When GaPtGe (F-43m) (in the CoGaGe lattice) is calculated with LDA, the density of states within about 0.2 eV of the Fermi level is 0.281 states/eV per atom and the mean Fermi velocity is 10.06 10⁵ m/s.
We ran r2SCAN on Al$_3$Sc$_2$Ge (R-3m) and found that its resistivity at 300 K is 17.1 μΩ cm.
We ran MACE-MPA-0+D3(BJ) (machine-learned potential) on ordered In$_{0.5}$Ga$_{0.5}$S$_{0.75}$Te$_{0.25}$ (P3m1) and found that its volume is 26.7 Å³ per atom.
We ran PBEsol on Ni2AgAl3 (Cmmm) and found that its theoretical band gap is 0.00 eV.
When P$_2$O$_2$Te (I4/mmm) is calculated with r2SCAN+D3(BJ)-ATM, the energy of formation is -0.08 eV per atom.
When ZnSiN2 (I-42d) (+1% biaxial strain in the (001) plane, other dimensions held) is calculated with r2SCAN, the energy relative to the unstrained cell is 2.872 meV/atom and the mean in-plane stress, positive in tension is 4.617 GPa.
When Al$_3$PBi$_2$ (P3m1) is calculated with r2SCAN, the volume is 27.9 Å³ per atom.
We ran r2SCAN on elpasolite-type AlNaCs$_2$F$_6$ ((001) in-plane biaxial strain of -2%) and found that its energy relative to the unstrained cell is 1.796 meV/atom and its mean in-plane stress, positive in tension is -0.920 GPa.
We ran rev-vdW-DF2 on CsRb2KS2 (P-4m2) (+1.2% uniaxial strain along [100]) and found that its theoretical band gap is 1.78 eV.
We ran MACE-MPA-0 (machine-learned potential) on RhPtAl2 (Pmmm) and found that its volume is 14.1 Å³ per atom.
When NbPd4 (I4/m) is calculated with LDA, the volume is 14.5 Å³ per atom.
We ran PBEsol on AgYNa$_2$I$_5$Br (P1) (remark: doubtful) and found that its hole mass (harmonic mean over directions) is 0.759 m_e.
When RuAl$_2$ (P4/mmm) is calculated with r2SCAN-L, the density of states within about 0.2 eV of the Fermi level is 0.193 states/eV per atom.
We ran LDA on ScCuGeS$_4$ (I-4) and found that its hole mass (harmonic mean over directions) is 2.248 m_e.
We ran PBEsol on Co3Nb2O8 (P-1) and found that its spin polarisation near the Fermi level is -93.01 %, its shear modulus (Hill average) is 59.21 GPa, its Young's modulus (Hill average) is 160.0 GPa, its largest spin moment on one atom is 2.519 μB, its Poisson's ratio (Hill average) is 0.351 and its longitudinal speed of sound in a polycrystal is 6.609 km/s.
When RbCsHCl (R3m) ((0001) in-plane biaxial strain of -0.8%) is calculated with GW (G0W0@PBE), the theoretical band gap is 5.46 eV.
When Tl$_2$H$_2$I$_3$Br (Fmm2) ((001) in-plane biaxial strain of +1%) is calculated with HSE06, the theoretical band gap is 3.00 eV.
We ran optB88-vdW on ZrTe (P4/nmm) (+2.4% biaxial strain in the (001) plane) and found that its volume is 27.1 Å³ per atom. When unstrained ZrTe (P-6m2) is measured, the volume is 23.68 Å³/atom (diffraction).
We ran HSE06 on LiCa2PSe (P4/mmm) (-1.5% biaxial strain in the (001) plane) and found that its theoretical smallest direct gap is 2.070 eV.
We ran HISS on CuAgF$_6$ (R-3) ((11-20) in-plane biaxial strain of +1.2%) (remark: without LO-TO splitting) and found that its top optical phonon is 608 cm⁻¹.
We ran PBEsol on Al$_2$Pd$_4$YLa (P-6m2) and found that its density of states within about 0.2 eV of the Fermi level is 0.520 states/eV per atom, its shear modulus (Hill average) is 37.88 GPa, its Young's modulus (Hill average) is 101.3 GPa, its elastic constant C11 is 176.6 GPa, its elastic constant C12 is 91.86 GPa and its elastic constant C13 is 69.83 GPa.
When Fr$_2$AsOF$_5$ (I4mm) is calculated with optB86b-vdW (remark: doubtful: it includes the strain energy of another functional's geometry), the energy of formation is -2.42 eV per atom.
We ran PBEsol on Cs2SiAsP (Ima2) and found that its bulk modulus is 18 GPa.
We ran r2SCAN on L12 TiPt3 (Pm-3m) (-1% uniaxial strain along [111]) and found that its lowest optical phonon at the zone centre (negative if imaginary) is 99.25 cm⁻¹.
We ran PBEsol on YRbS$_2$ (P6$_3$/mmc) ((10-10) in-plane biaxial strain of +0.75%) and found that its lowest optical phonon at the zone centre (negative if imaginary) is 45.81 cm⁻¹.
When Hg$_2$Be$_3$SSe$_4$ (R3m) is calculated with HSE06, the theoretical smallest direct gap is 0.766 eV and the hole mass (harmonic mean over directions) is 0.333 m_e.
We ran LDA+U+SOC on IrGd (P6$_3$/mmc) and found that its net moment is 3.53 μB per atom.
When ZrTiTe4 (P2/m) (-1% uniaxial strain along [001]) is calculated with HSE06+D3(BJ), the volume is 25.9 Å³ per atom.
When ordered Cd$_{0.2}$Zn$_{0.8}$Se$_{0.4}$Te$_{0.6}$ (R3m) (uniaxial [1-100] strain of -1%) is calculated with Stillinger-Weber (force field), the volume is 26.8 Å³ per atom.
When In$_2$MgSiO$_6$ (R-3) is calculated with LDA, the hole mass (harmonic mean over directions) is 2.003 m_e, the shear modulus (Hill average) is 97.96 GPa, the Young's modulus (Hill average) is 245.3 GPa, the elastic constant C11 is 345.7 GPa, the elastic constant C12 is 132.1 GPa and the elastic constant C13 is 65.39 GPa.
We ran PBEsol on NiCaSi$_2$ (R3m) and found that its resistivity at 300 K is 24.5 μΩ cm.
We ran PET-OMat-S (machine-learned potential) on Ni$_2$LuCaAs$_2$ (P-3m1) (remark: without LO-TO splitting) and found that its top optical phonon is 268 cm⁻¹.